Formula  Symmetry  Case  Theory  Result  measured
MgZnO2  P3m1  -  DFT-PBEsol  lattice constant a 3.266 angstrom; unit-cell edge length c 5.124 angstrom; density 4.269 g/cm3; average nearest-neighbour interatomic distance 1.972 angstrom; minimum distance between any two atoms 1.964 angstrom  -
WTaN2  P-6m2  -  DFT-PBEsol  lattice constant a 2.884 angstrom; unit-cell edge length c 5.736 angstrom  -
NiAs-type palladium monoantimonide  -  Bi_Sb, 1 in 16  DFT-PBEsol  lattice constant a 4.095 angstrom; unit-cell edge length c 5.581 angstrom; avg. dopant–NN distance (6 neighbors) 2.836 angstrom; volume change per atom 0.600 %  -
Ca2CuAl7  Cmm2  -  DFT-PBEsol  lattice constant a 5.850 angstrom; b-axis lattice constant 5.866 angstrom; unit-cell edge length c 11.36 angstrom  -
AlBP2  P3m1  Si_B (site 3 of 3), 1 in 9  DFT-r2SCAN  lattice constant a 3.547 angstrom; unit-cell edge length c 17.96 angstrom; avg. dopant–NN distance (4 neighbors) 2.342 angstrom; volume change per atom 2.382 %  -
Cu2ZnHfSe4  I-4  -  DFT-PBEsol  lattice constant a 5.624 angstrom; unit-cell edge length c 11.34 angstrom  -
WMoSe4  P-6m2  Nb substituting for Mo, under -1.2% of biaxial strain in the (0001) plane, 1 in 4  PBE+D3(BJ)  lattice constant a 3.240 angstrom; unit-cell edge length c 12.77 angstrom; avg. dopant–NN distance (6 neighbors) 2.551 angstrom; volume change per atom -0.410 %  -
ordered In0.2Al0.8Sb  Cm  Sn_Al (site 3 of 4), 1 in 12  DFT-PBEsol  lattice constant a 7.725 angstrom; b-axis lattice constant 4.459 angstrom; unit-cell edge length c 18.16 angstrom; avg. dopant–NN distance (4 neighbors) 2.869 angstrom; volume change per atom 2.145 %  -
Ti2CN  C2/m  O_N, 25% O  DFT-PBEsol  lattice constant a 9.968 angstrom; b-axis lattice constant 3.009 angstrom; unit-cell edge length c 5.210 angstrom; avg. dopant–NN distance (6 neighbors) 2.171 angstrom; volume change per atom 0.354 %  -
SnWS2TeSe  P3m1  -  rVV10  lattice constant a 3.579 angstrom; unit-cell edge length c 12.76 angstrom; density 6.724 g/cm3; average nearest-neighbour interatomic distance 2.633 angstrom; average distance d_avg from Se to the 3 nearest atoms 2.754 angstrom; average distance d_avg from Te to the 3 nearest atoms 2.791 angstrom  -
ordered W0.5Mo0.5N  P3m1  B_N (site 3 of 4), 6.25% B  DFT-PBE  lattice constant a 2.870 angstrom; unit-cell edge length c 11.52 angstrom; avg. dopant–NN distance (6 neighbors) 2.195 angstrom; volume change per atom 0.576 %  -
In4CN3  Pm-3m  As_C, 1 in 4  DFT-PBEsol  lattice constant a 4.743 angstrom; avg. dopant–NN distance (6 neighbors) 2.558 angstrom; volume change per atom 4.181 %  -
C15 Laves phase BaPd2  Fd-3m  Pt substituting for Pd, 1 in 16  DFT-r2SCAN  lattice constant a 8.017 angstrom; avg. dopant–NN distance (6 neighbors) 2.822 angstrom; volume change per atom -0.078 %  -
PtCuAl3  P3m1  Co_Cu, 1 in 6  DFT-PBEsol  lattice constant a 4.174 angstrom; unit-cell edge length c 5.038 angstrom; avg. dopant–NN distance (11 neighbors) 2.593 angstrom; volume change per atom -0.982 %  -
W3MoO12  P4mm  Ta substituting for W (site 2 of 3), 1 in 6  DFT-PBE  lattice constant a 5.377 angstrom; unit-cell edge length c 8.026 angstrom; avg. dopant–NN distance (5 neighbors) 1.939 angstrom; volume change per atom 0.798 %  -
titanium(III) nitride  I4/mmm  Nb_Ti, under +2.25% of biaxial strain in the (001) plane, 1 in 16  DFT-PBE  lattice constant a 3.071 angstrom; unit-cell edge length c 4.231 angstrom; avg. dopant–NN distance (6 neighbors) 2.191 angstrom; volume change per atom 0.458 %  -
Na2MnCl4  Pbam  -  DFT-PBE  lattice constant a 6.967 angstrom; b-axis lattice constant 12.05 angstrom; unit-cell edge length c 3.872 angstrom; density 2.480 g/cm3; average nearest-neighbour interatomic distance 2.621 angstrom; average distance d_avg from Mn to the 6 nearest atoms 2.567 angstrom  a = 6.93, b = 11.86, c = 3.86 Å (diffraction, on the paper's own axes), density 2.54 g/cm³ (Sr2PbO4 type, single crystal, X-ray density)
orthorhombic perovskite calcium zirconium trioxide  -  -  DFT-PBE  lattice constant a 5.808 angstrom; b-axis lattice constant 8.073 angstrom; unit-cell edge length c 5.621 angstrom; density 4.519 g/cm3; average nearest-neighbour interatomic distance 2.157 angstrom; average distance d_avg from O to the 3 nearest atoms 2.198 angstrom  a = 5.759, b = 8.007, c = 5.583 Å (diffraction, on the paper's own axes), density 4.621 g/cm³ (perovskite type, X-ray cell volume)
wurtzite aluminum monophosphide  P6_3mc  Pb_Al, 1 in 18  DFT-PBEsol  lattice constant a 3.898 angstrom; unit-cell edge length c 6.369 angstrom; avg. dopant–NN distance (4 neighbors) 2.646 angstrom; volume change per atom 2.039 %  -
δ-AuSn  -  Pd_Au, 12.5% Pd  DFT (LDA)  lattice constant a 4.257 angstrom; unit-cell edge length c 5.523 angstrom; avg. dopant–NN distance (8 neighbors) 2.750 angstrom; volume change per atom -1.782 %  -
MgIn2S4  I41/amd  Sn substituting for In, 1 in 8  DFT-PBEsol  lattice constant a 7.620 angstrom; unit-cell edge length c 10.78 angstrom; avg. dopant–NN distance (6 neighbors) 2.672 angstrom; volume change per atom 0.569 %  -
BeZnSe2  I-42d  Au_Zn, 1 in 8  DFT-PBE  lattice constant a 5.472 angstrom; unit-cell edge length c 10.89 angstrom; avg. dopant–NN distance (4 neighbors) 2.591 angstrom; volume change per atom 0.725 %  -
Pb2ZrTiO6  P4mm  Bi substituting for Zr, 1 in 4  DFT-PBEsol  lattice constant a 3.986 angstrom; unit-cell edge length c 8.658 angstrom; avg. dopant–NN distance (5 neighbors) 2.145 angstrom; volume change per atom 2.500 %  -
ordered WS1.5Se0.5  P3m1  Cl_S (site 5 of 6), 16.7% Cl  PBE+D3(BJ)  lattice constant a 3.169 angstrom; unit-cell edge length c 25.07 angstrom; avg. dopant–NN distance (3 neighbors) 2.586 angstrom; volume change per atom 1.040 %  -